Simulation summary

Compound; Symmetry; Theory; Unit-cell edge length a [Å]; Unit cell dimension b [Å]; c [Å]; measured
orthorhombic BaO3Ti; Amm2, no. 38; PBEsol; 3.950; 5.657; 5.678; a = 3.99, b = 5.669, c = 5.682 Å (diffraction, on the paper's own axes)